{"formula": "orthorhombic CdHg4Te5", "sg": "Imm2, orthorhombic", "xc": "Stillinger-Weber (force field)", "lowest optical phonon at the zone centre (negative if imaginary) [cm⁻¹]": 33.19}
{"formula": "Pb4SSeTe2", "sg": "Pmm2", "case": "+1.6% biaxial strain in the (010) plane", "xc": "PBEsol", "energy relative to the unstrained cell [meV/atom]": 6.100, "mean in-plane stress, positive in tension [GPa]": 1.886}
{"formula": "Co3NiSi8", "sg": "I4/mmm", "xc": "GFN1-xTB (tight binding)", "volume [Å³ per atom]": 13.9}
{"formula": "tetragonal Pb2HfSnO6", "sg": "P4mm, tetragonal", "case": "P4mm-ordered, unlike-pair fraction 33%", "xc": "revTPSS", "remark": "doubtful: it includes the strain energy of another functional's geometry", "energy relative to the I4mm order [meV/atom]": 8.214}
{"formula": "W2Se3Te", "case": "sheet, +3% uniaxial strain in its plane, at right angles to a shortest lattice vector", "xc": "PBEsol", "transverse strain in the plane [%]": -0.439}
{"formula": "monoclinic Cd4SSeTe2", "sg": "Pm, monoclinic", "case": "under 0.5 GPa pressure", "xc": "GLLB-SC", "calculated smallest direct gap [eV]": 0.706}
{"formula": "trigonal SnSiGe2", "sg": "P3m1, trigonal", "case": "[11-20] axis strained uniaxially by -3%", "xc": "LDA", "lattice constant a [Å]": 4.080, "lattice constant c [Å]": 6.768, "density [g/cm³]": 5.073, "mean distance to the nearest neighbour [Å]": 2.441, "shortest distance from Si to its first shell of neighbours [Å]": 2.394, "longest distance from Si to its first shell of neighbours [Å]": 2.528}
{"formula": "trigonal Hf2TaC3", "sg": "P-3m1, trigonal", "xc": "LDA", "density of states within about 0.2 eV of the Fermi level [states/eV per atom]": 0.233}
{"formula": "trigonal Zr2MoN3", "sg": "P-3m1, trigonal", "case": "[0001] axis strained uniaxially by -1.6%", "xc": "PBEsol", "volume [Å³ per atom]": 11.0}
{"formula": "tetragonal NbAs (niobium arsenide)", "sg": "I4_1md, tetragonal", "case": "+3% uniaxial deformation along [100], cell otherwise fixed", "xc": "PBE", "remark": "without LO-TO splitting", "highest zone-center phonon [cm⁻¹]": 248, "lab value": "NbAs (I41md): highest zone-centre phonon 268 cm⁻¹ (at room temperature, by Raman spectroscopy, on a single crystal)"}
{"formula": "K4SnS4", "sg": "P-43m", "xc": "PBE", "remark": "doubtful", "hole mass (harmonic mean over directions) [m_e]": 6.025}
{"formula": "tetragonal FePt2Ni3", "sg": "P4/mmm, tetragonal", "case": "-1% equibiaxial strain in (001)", "xc": "PBEsol", "magnetic moment [μB per atom]": 0.85}
{"formula": "tetragonal MgCdTe2", "sg": "I-42d, tetragonal", "xc": "revPBE+D3(BJ)", "formation energy [eV per atom]": -0.52}
{"formula": "InGaAs2", "sg": "R-3m", "xc": "r2SCAN+rVV10", "volume [Å³ per atom]": 20.7}
{"formula": "orthorhombic Mg3SSe2", "sg": "Imm2, orthorhombic", "xc": "PBEsol", "volume [Å³ per atom]": 24.9}
{"formula": "monoclinic YSc4InN6", "sg": "Cm, monoclinic", "case": "-1% equibiaxial strain in (100)", "xc": "r²SCAN", "volume [Å³ per atom]": 12.1}